Q: What does HSE06 give for CuAg2C3N3S3 (Cm, #8) (+3.6% biaxial strain in the (001) plane, other dimensions held)?
A: The calculated direct gap Eg,dir is 3.505 eV, the strain energy is 7.762 meV atom⁻¹ and the mean in-plane stress σ∥ (positive = tensile) is 1.451 GPa.

Task: estimate the HSE06 result for ordered In0.5Al0.5P0.5As0.5 (R3m, #160).
Answer: calculated direct gap Eg,dir 2.063 eV

Q: What does HISS give for ZnPbP2 (I-42d, #122) (+2% biaxial strain in the (001) plane)?
A: The calculated direct gap Eg,dir is 0.814 eV, the strain energy is 6.265 meV atom⁻¹ and the mean in-plane stress σ∥ (positive = tensile) is 2.098 GPa.

When ZrO2 (monoclinic, P21/c) is measured, the smallest direct gap is 5.3 eV (electron energy loss spectroscopy).
Q: What does HSE06 give for cubic zirconia (Fm-3m, #225)?
A: The calculated direct gap Eg,dir is 5.362 eV.

Q: What does r2SCAN give for CaLaZnNbO6 (P1, #1)?
A: The calculated direct gap Eg,dir is 3.686 eV.

Task: estimate the PBEsol result for SrTiBr6 (R-3m, #166).
Answer: calculated direct gap Eg,dir 1.589 eV

Task: estimate the LDA result for Cs2PbSe2O8 (R-3m, #166).
Answer: calculated direct gap Eg,dir 3.656 eV

In the lab, unstrained K2ThCu2S4 (C2/m) shows a band gap of 2.17 eV (optical measurement).
Task: estimate the TM result for K2ThCu2S4 (C2/m, #12) (+1% biaxial strain in the (100) plane).
Answer: calculated direct gap Eg,dir 1.163 eV